Crystal; Space group; Case; Functional; Remark; Result; experiment
InAl6N7; R3m; -; r²SCAN; -; incompressibility 196 GPa; -
Ru4PdSi5; P4/mmm; -; PET-MAD-S 1.6 (machine-learned potential); -; softest optical mode frequency at q = 0 (negative if unstable) 56.00 cm^-1; -
YGa2AlN4; I-4; -; HSE; -; "calculated minimum direct energy gap 3.741 eV; mh* (harmonic average over directions) 1.649 m_e"; -
Ag4TiS4; I-42m; -; r²SCAN; -; calculated Eg 1.42 eV; -
Pd2AgAu; P2/m; -; HISS; -; V/N 16.2 Å^3/atom; -
Li2TlAs; Fm-3m; -; GGA-PBEsol; -; softest optical mode frequency at q = 0 (negative if unstable) 40.52 cm^-1; -
NaCl-type GaTe; -; uniaxial strain ε = -3% along [111]; HSE; -; V/N 25.1 Å^3/atom; unstrained GaTe (C2/m): volume 29.94 Å³/atom (diffraction)
ZrAl2Si; Cmcm; -; GGA-PBEsol; without LO-TO splitting; maximum zone-center phonon frequency (no LO-TO splitting) 383 cm^-1; -